Computed values

K3ClI2 (P-3m1), +1.2% biaxial strain in the (11-20) plane by PBE0 -> calculated smallest valence-to-conduction band gap at the same k-point 5.422 eV
Y₃Sc₂In₃N₈ (Pm, no. 6), +1.5% uniaxial deformation along [010] by TPSS -> calculated energy gap 1.19 eV
Ta₄OsFe₂Ir (R3̄m, no. 166), -1.2% uniaxial deformation along [0001] by r2SCAN -> V/N 15.4 A^3/atom
ScAlNb₂O₈ (C222, no. 21) by PET-OMat-S (machine-learned potential) -> V/N 12.8 A^3/atom
21R-SiC (R3m) by GFN1-xTB (tight binding) -> direction-averaged hole mass m_h (harmonic mean) 0.886 m₀ [lab value: SiC (6H, P63mc): hole mass = 1 m_e (single overall value)]
CoIr (P3̄m1, no. 164) by PBEsol -> V/N 12.5 A^3/atom
GeBi2Se2Te2 (Imm2) by PET-OMat-S (machine-learned potential) -> V/N 32.5 A^3/atom
HfZrTi₂O₈ (Cm, no. 8), -2% uniaxial deformation along [010] by PBEsol+U -> calculated energy gap 3.74 eV
Lu₃Cr₆NiC₂ (Cmcm, no. 63) by PBE -> unit cell dimension a 5.513 Å, lattice parameter b 8.537 Å, cell parameter along the c axis 14.42 Å
CoAuCu (P3m1), at 10 GPa by PBE -> DOS near E_F (about ±0.2 eV) 0.891 states/eV per atom, largest single-site spin moment (m_max) 1.800 Bohr magnetons
Ti₃IrSi₄ (Pm, no. 6) by r2SCAN+rVV10 -> calculated energy gap 0.00 eV
copper gallium oxide (CuGaO₂) (P3m1, no. 156) by PBE+D3(BJ) -> V/N 11.7 A^3/atom [lab value: CuGaO2 (R-3m): volume = 11.32 Å³/atom (diffraction)]
Sb2TaNbS8, sheet by HSE06+D3(BJ)-ATM -> calculated energy gap 0.00 eV
CoPt (Pm-3m), on the lattice of CoTi by RPBE -> calculated energy gap 0.00 eV [lab value: unstrained CoPt (P4/mmm): band gap = 0 eV (metallic, no gap)]
Ba2TiSnO6 (P4/mmm), +3% biaxial strain in the (110) plane by PET-OMAD-S (machine-learned potential) -> V/N 13.8 A^3/atom
Sr₂TiZrO₆ (I4/m, no. 87) by r2SCANh -> calculated energy gap 3.88 eV
InAl3N4 (Pm), +1.5% biaxial strain in the (001) plane by PET-OMat-S (machine-learned potential) -> energy relative to the unstrained structure 5.500 meV per atom, mean in-plane stress (negative in compression) 4.873 GPa
CdZnO2 (R3m) by PBE (remark: without LO-TO splitting) -> top zone-centre optical mode 511 cm-1
CuBi (R3̄m, no. 166) by PET-MAD-S 1.6 (machine-learned potential) (remark: doubtful: it relaxed to a cell whose proportions differ from the given one's by over 8%) -> V/N 21.7 A^3/atom
NbTi₃O₈ (C2/m, no. 12), -1.2% (100) biaxial strain by r2SCAN (remark: doubtful: the average over energy may be far from the value at the Fermi level itself, and can even change the other way) -> DOS near E_F (about ±0.4 eV) 0.347 states/eV per atom
rock-salt zinc sulfide (Fm3̄m, no. 225) by optB88-vdW -> DOS near E_F (about ±0.2 eV) 0.103 states/eV per atom
Cd₅S₂SeTe₂ (R3m, no. 160), -1.5% uniaxial deformation along [0001] by r2SCAN -> lowest ω_opt(Γ) (< 0 if imaginary) 20.71 cm-1
NbRu₂Al (P4/mmm, no. 123), [110], [001] shear strain component = +2.25% by PET-OMAD-S (machine-learned potential) (remark: without LO-TO splitting) -> top zone-centre optical mode 378 cm-1
zinc-blende ZnSe (F-43m) by PBEsol -> V/N 22.4 A^3/atom [lab value: volume = 22.76 Å³/atom (diffraction)]
ordered Si₀.₅Sn₀.₅ (R3̄m, no. 166) by PBEsol -> shear sound speed (polycrystalline) 2.110 km/s, Debye characteristic temperature from elastic data 235.7 K
wurtzite tin carbide by r2SCAN (remark: without LO-TO splitting) -> top zone-centre optical mode 646 cm-1
ordered In₀.₆Al₀.₄As (Cm, no. 8), +3% (100) biaxial strain by PBE -> maximum first-shell As–neighbour separation r_max 2.743 Å, strain perpendicular to the (100) plane -1.897 %
Zr₉V₃ReSi (P6₃/mmc, no. 194) by PBE -> formation enthalpy -0.19 eV/atom
HgZnC₂O₆ (R3̄, no. 148) by HSE06@PBE -> calculated energy gap 3.45 eV
HgZn₃Se₂Te₂ (Pmm2, no. 25), +1% uniaxial deformation along [100] by PET-MAD-S 1.6+D3(BJ) (machine-learned potential) -> lowest ω_opt(Γ) (< 0 if imaginary) 26.57 cm-1
Pt₃Zn₃AlSn (Amm2, no. 38) by PBE -> V/N 16.0 A^3/atom
ZrTi₂N₂O (I4mm, no. 107), +1.5% biaxial strain parallel to (100), zero out-of-plane strain by r2SCAN -> DOS near E_F (about ±0.2 eV) 0.488 states/eV per atom, energy relative to the unstrained structure 7.993 meV per atom, mean in-plane stress (negative in compression) 7.770 GPa